When trigonal V3WN4 (space group P3m1) is calculated with PET-OMat-S (machine-learned potential), the formation energy from the elements is -0.69 eV atom⁻¹. When orthorhombic KCO2H (space group Cmcm) is calculated with vdW-DF-cx, the formation energy from the elements is -1.36 eV atom⁻¹. Experimentally, it has a formation enthalpy of -679.7 kJ/mol (298.15 K, critically evaluated thermochemical data). We ran r2SCAN on tetragonal ZnCaGe (space group P4/nmm) and found that its formation energy from the elements is -0.57 eV atom⁻¹. When tetragonal RhW (space group P4/nmm) is calculated with MS1, the formation energy from the elements is -0.06 eV atom⁻¹. When tetragonal CrWHf4 (space group P4/mmm) is calculated with PBEsol, the formation energy from the elements is 0.15 eV atom⁻¹. When monoclinic ordered Ga2Te2.5S0.5 (space group Cm) is calculated with r2SCAN, the formation energy from the elements is -0.47 eV atom⁻¹. When orthorhombic CuIrMoW (space group Pmmm) is calculated with LDA, the formation energy from the elements is 0.06 eV atom⁻¹. When monoclinic Zn2MgSSe2 (space group Cm) is calculated with PET-MAD-S 1.6 (machine-learned potential), the formation energy from the elements is -1.11 eV atom⁻¹. When Ni5Cu (space group P4/mmm) is calculated with BEEF-vdW, the formation energy from the elements is 0.02 eV atom⁻¹. When Rb2PdClF2Br (space group Amm2) is calculated with HSE06, the formation energy from the elements is -1.88 eV atom⁻¹. When rhombohedral Pb2CGe (space group R3m) is calculated with HSE06, the formation energy from the elements is 1.07 eV atom⁻¹. When half-Heusler LiCaP (space group F-43m) is calculated with LDA, the formation energy from the elements is -1.01 eV atom⁻¹. We ran N12 on monoclinic V6Pb2BaO18 (space group C2) and found that its formation energy from the elements is -2.21 eV atom⁻¹. When TiMoC (space group P31m) is calculated with MS1 (remark: doubtful: it includes the strain energy of another functional's geometry), the formation energy from the elements is -0.47 eV atom⁻¹. We ran LDA on hexagonal Ga2Ir3Sr (space group P6/mmm) and found that its formation energy from the elements is -0.47 eV atom⁻¹. When orthorhombic CuRhRuNb (space group Pmmm) is calculated with TM, the formation energy from the elements is -0.23 eV atom⁻¹.